First-principles data

- calcium monoaluminate (CaAl2O4) [#91]: DFT-r2SCAN density 3.58 g cm⁻³, energy relative to competing phases 177 meV per atom, atomization energy per atom 6.10 eV/atom; vs experiment: CaAl2O4 (P21/c): density 2.98 g/cm³
- thallium magnesium trifluoride fluoroperovskite: DFT-r2SCAN formation energy per atom -3.07 eV/atom
- CuAu2SbO4 [#1]: DFT-r2SCAN mean atomic volume 15.2 Å³/atom
- Cu3TaSe3S [#160]: DD-RSH-CAM with spin-orbit coupling computed bandgap energy 2.93 eV
- CdZn3Te4 [#121]: HSE06+D3 net spin moment 0.00 μB per atom
- Ti2VC2 [#166], NSP calculation: DFT-r2SCAN density 4.98 g cm⁻³, atomization energy per atom 6.57 eV/atom, density of states at the Fermi level 0.797 per eV per atom
- Ti5VIr6 [Immm], neutral Ti vacancy, Ti-rich: DFT-r2SCAN ΔEf 3.10 eV
- α-gallium(II) telluride: G₀W₀@r2SCAN computed electronic energy gap Eg in the G0W0 approximation 1.93 eV; vs experiment: band gap 1.65 eV (room-temperature photoluminescence peak)
- KLiTiO3 [Cmcm]: TASK computed TASK lowest direct band gap minus fundamental band gap 0.08 eV
- MgZn4O5 [#156]: DFT-r2SCAN mean atomic volume 11.8 Å³/atom
- Ac7Pt5Tl [#63]: DFT-r2SCAN density 10.74 g cm⁻³, energy relative to competing phases 7 meV per atom, atomization energy per atom 5.32 eV/atom, density of states at the Fermi level 0.61 per eV per atom
- NiGaO3 [#2]: r2SCAN+U mean atomic volume 9.4 Å³/atom
- NaIrO2 [#166], neutral O vacancy (V_O): r2SCAN with the RPA's correction O vacancy formation energy with RPA correction 3.40 eV
- BaSr2O3 [#164], O self-interstitial (O_i): the study of a defect (r2SCAN, against HSE06's band edges) E_f(defect) at EF = (EV + EC)/2 for the most favorable chemical potentials 1.25 eV, interstitial E_f at EF = Eg/2 (elemental chemical potential) 0.15 eV
- PrPdSb [#194]: DFT-r2SCAN density 8.22 g cm⁻³, energy relative to competing phases 16 meV per atom, density of states at the Fermi level 0.33 per eV per atom
- Ba3GaN3(20-21) slab [#176]: DFT-r2SCAN surface energy σ 0.53 J m⁻²
- calcium scandium oxide (CaSc2O4) [#62], neutral Ca vacancy (V_Ca): DFT-r2SCAN total magnetic moment difference (cell with one vacancy minus perfect cell) 1.05 μ_B
- pyroxene-type BiGaO3, gap: HSE06: the Bethe-Salpeter equation (on r2SCAN's bands) BSE binding energy of the lowest singlet exciton 0.199 eV, energy of the first non-dark singlet exciton relative to the lowest singlet 199 meV
- γ-cuprous iodide [#216]: r2SCAN+rVV10 density 5.91 g cm⁻³, atomization energy per atom 2.96 eV/atom; vs experiment: density 5.62 g/cm³ (288 to 298 K), cohesive energy 2.65 eV per atom
- NaMgVO4 [#62]: r2SCAN+U formation energy per atom -2.60 eV/atom
- Na2Lu2B2TeO10 [P21/c]: r2SCAN+rVV10 net spin moment 0.00 μB per atom
- Fe2TaGa [#225]: DFT-r2SCAN mean atomic volume 13.3 Å³/atom
- Dy4Te3S4 [#12]: DFT-r2SCAN dominant Raman peak position (shifts > 50 cm⁻¹) 188 cm⁻¹, Raman scattering efficiency of the strongest peak above 50 cm⁻¹ 22653.7 10⁻⁹ per cm and steradian, Raman efficiency summed over all non-longitudinal modes above 50 cm⁻¹ 38057.7 10⁻⁹ per cm and steradian, area of the most intense Raman band as a percentage of the total spectral area 60 %, highest Γ-point phonon frequency without LO–TO splitting 323 cm⁻¹
- La4Ge3Sb [Cmmm], (010) surface: DFT-r2SCAN workfunction 2.28 eV
- MnGa2 [P-1], (100) surface: DFT-r2SCAN surface energy σ 0.97 J m⁻²
- PtAu5(101) slab [#12]: DFT-r2SCAN workfunction 5.30 eV
- BaAu [#62]: DFT-r2SCAN computed bandgap energy 0.00 eV
- SrPb7Al16Te32 [#97]: HSEsol net spin moment 0.00 μB per atom
- AgCuHgSiS4 [Pc], neutral Hg vacancy: DFT-r2SCAN total magnetic moment difference (cell with one vacancy minus perfect cell) 1.16 μ_B
- Nb3GeN [#63]: DFT-r2SCAN formation energy per atom -0.84 eV/atom
- L12 ScGa3(111) slab [#221]: DFT-r2SCAN (remark: on (111), O next to Sc, H to Ga and Sc) H2O dissociation barrier relative to the adsorbed molecule at the r2SCAN level 0.84 eV, r2SCAN activation energy for H2O dissociation from the gas phase 0.11 eV, r2SCAN energy of H2O fragments coadsorbed on neighboring sites -0.63 eV, H2O dissociation TS energy (r2SCAN) 0.11 eV
- Mg2IrGe [#194]: DFT-r2SCAN net spin moment 0.00 μB per atom